MGGAC predicts that Al5SiS4 (I4/m) has an electronic density of states near the Fermi level (within about 0.2 eV) of 0.229 states/eV per atom. HSE06 hybrid DFT predicts that FePd5Sb (P4/mmm) (remark: doubtful: it includes the strain energy of another functional's geometry) has a formation enthalpy of -0.49 eV atom⁻¹. r2SCAN+D3(BJ) predicts that Cu3AsS3Se (Cm) (remark: doubtful: it includes the strain energy of another functional's geometry) has a formation enthalpy of -0.29 eV atom⁻¹. r2SCAN meta-GGA gives WTi2Mo2C5 (R3m) ((0001)-plane biaxial strain: -3.6%) a lattice strain perpendicular to the (0001) planes of 3.058 %. MACE-MPA-0 (machine-learned potential) gives PtTe (P42/m) a volume per atom of 24.9 Å³/atom. As measured, PtTe (P63/mmc) has a volume of 19.93 Å³/atom (diffraction). r2SCAN meta-GGA predicts that Pd8AgGe2 (C2/m) has an average of the 12 shortest interatomic distances from the Ag site of 2.888 angstrom. GGA-PBEsol gives Ca5PdAg4 (P4/mmm) a lowest q = 0 optical phonon frequency ν_opt (minus sign if imaginary) of 37.26 1/cm. mBJ gives Cu2SrSnSe4 (I-42m) (external pressure of 2 GPa) a calculated band-gap energy of 0.41 eV. r2SCAN+D3(BJ) gives EuRuAs (P4/nmm) an isotropic aggregate VS of 2.427 km/s and a Debye temperature from elastic constants of 292.4 K. rev-vdW-DF2 gives Ge2S2SeTe (Pm) ((100)-plane biaxial strain: +1%) an electronic density of states near the Fermi level (within about 0.2 eV) of 0.321 states/eV per atom, a strain energy per atom of 1.722 meV/atom and an average in-plane normal stress (+ tensile, − compressive) of 1.290 GPa. MS0 gives LaCo2Ge2 (I4/mmm) a calculated band-gap energy of 0.00 eV. vdW-DF gives Na5H4F (R-3m) ((0001)-plane biaxial strain: -1%) a calculated direct gap Eg,dir of 4.709 eV. vdW-DF-C09 gives IFCl2 (P-1) a formation enthalpy of -0.91 eV atom⁻¹. PBEsol+D3(BJ) gives simple cubic Bi a volume per atom of 32.1 Å³/atom. As measured, Bi (R-3m) has a volume of 35.38 Å³/atom (diffraction). AM05 predicts that Zr2AgNiCu2In2 (P-4m2) has an electronic density of states near the Fermi level (within about 0.2 eV) of 0.264 states/eV per atom. TPSSh gives Sc2CuInO5 (P3m1) (remark: doubtful: the run may have ended in a false, metastable or unconverged electronic or spin state) a calculated band-gap energy of 0.27 eV. vdW-DF-cx predicts that Sr2W2N5 (C2/m) has an electronic density of states near the Fermi level (within about 0.2 eV) of 0.170 states/eV per atom. r2SCAN meta-GGA gives LiOsAs2O6 (R3) a calculated band-gap energy of 1.01 eV. HISS gives MgCd4S4Te (R3m) a volume per atom of 26.3 Å³/atom. PBEsol+DMFT predicts that CuMoO4 (P2/c) has a calculated band-gap energy of 2.02 eV. GGA-PBEsol predicts that Ni2AgS4 (P2/m) (at 6 GPa) has a volume per atom of 15.4 Å³/atom. sX-LDA gives HfZr2S3Se3 (R3) (-1.5% uniaxial strain along [11-20]) a calculated band-gap energy of 0.85 eV. WC gives TiGa2 (Cmmm) (under uniaxial strain of +1.2% in the [010] direction) an electronic density of states near the Fermi level (within about 0.2 eV) of 0.426 states/eV per atom. MACE-MPA-0 (machine-learned potential) gives LaSc3O6 (R-3) a bulk modulus B of 119 GPa.